Simulation summary

Task: estimate the DFT (LDA) result for MoCrS4 (molybdenum chromium sulfide) (space group P-6m2, No. 187).
Answer: calculated minimum vertical band gap 0.663 eV

Task: estimate the DFT-PBEsol result for Cu3Zn2 intermetallic (space group R-3m, No. 166) (remark: without LO-TO splitting).
Answer: maximum zone-center phonon frequency (no LO-TO splitting) 267 cm^-1

Experiment gives ZnF2 (P42/mnm) a shear modulus of 39.4 GPa, a C11 of 125.5 GPa, a C12 of 91.8 GPa, a C13 of 83 GPa and a C33 of 192.2 GPa.
Task: estimate the DFT-PBE result for rutile ZnF2 (space group P42/mnm, No. 136).
Answer: Voigt–Reuss–Hill shear modulus 34.32 GPa, Young's modulus (Voigt–Reuss–Hill average) 92.22 GPa, second-order elastic constant C11 114.5 GPa, second-order elastic constant C12 82.16 GPa, second-order elastic constant C13 82.41 GPa and second-order elastic constant C33 179.8 GPa

Task: estimate the PET-OMAD-S (machine-learned potential) result for Pd3P (palladium phosphide) (space group Pnma, No. 62) (uniaxially strained by +1.6% along [010]).
Answer: energy relative to the unstrained structure 1.587 meV/atom and uniaxial stress (tension positive) 2.163 GPa